Computed values

According to DFT-PBEsol, SrZnO2 (R-3m) has a lowest Γ-point phonon frequency excluding acoustic modes (imaginary reported as negative) of 116.7 cm⁻¹, a one-third of the trace of the high-frequency dielectric tensor of 3.451, a zero-frequency electronic refractive index (directional average) of 1.858 and a birefringence (ne − no) of 0.158.
At the DFT-PBEsol level, K2TaNbO6 (Cm, monoclinic) ([001] axis strained uniaxially by +2%) shows a V/N of 12.8 Å³ per atom.
At the DFT (r2SCAN) level, Zn2Ga2N2SO (Pm) shows a computed minimum direct band gap of 0.722 eV.
According to SevenNet-0 (machine-learned potential), Ti8Pt (I4/mmm, tetragonal) (remark: doubtful: it relaxed to a cell whose proportions differ from the given one's by over 8%; without LO-TO splitting) has a highest-frequency Γ mode without LO–TO splitting of 197 cm⁻¹.
At the DFT (r2SCAN) level, CdFeC2O6 (R-3, rhombohedral) (spins antiparallel between neighbouring (0001) planes) shows a crystallographic density Dx of 4.555 g/cm3 and a mean nearest-neighbour (NN) spacing of 1.472 angstrom.
At the B3LYP level, Nb2MoO8 (Cmm2, orthorhombic) (at the lattice parameters of V2MoO8) shows a computed minimum direct band gap of 3.526 eV.
At the PBEsol+DMFT level, Zr2PdMn3Al2 (P3m1, trigonal) shows a computed VBM–CBM gap of 0.00 eV.
At the mBEEF level, beta-CuCNS (P63mc, hexagonal) ([11-20] axis strained uniaxially by -3%) shows a computed minimum direct band gap of 2.696 eV. Experiment gives CuCNS (rhombohedral beta-CuCNS, R3m) a smallest direct gap of 3.84 eV (film, UV-vis absorption).
At the DFT-PBEsol level, HfZrTi2Pd4Cu4Ga4 (I-42m, tetragonal) (5 GPa) shows a mean density of states in a window of roughly ±0.4 eV centred on EF of 0.416 states/eV per atom.
According to hybrid DFT (HSE06), Ni3Ag6In2 (C2/m, monoclinic) has a V/N of 16.1 Å³ per atom.
According to DFT (r2SCAN), Y3PdIn5 (P-62m) (+0.75% uniaxial strain along [1-100]) has a cell length a of 7.489 angstrom, a c of 4.485 angstrom, a crystallographic density Dx of 7.253 g/cm3, a mean nearest-neighbour (NN) spacing of 2.921 angstrom, a shortest Y nearest-neighbour distance of 2.999 angstrom and a longest Y bond length in the first coordination shell of 3.499 angstrom.
According to OFR2, PdAl3Bi3 (I4mm, tetragonal) (remark: doubtful: it includes the strain energy of another functional's geometry) has an E_form of -0.03 eV per atom.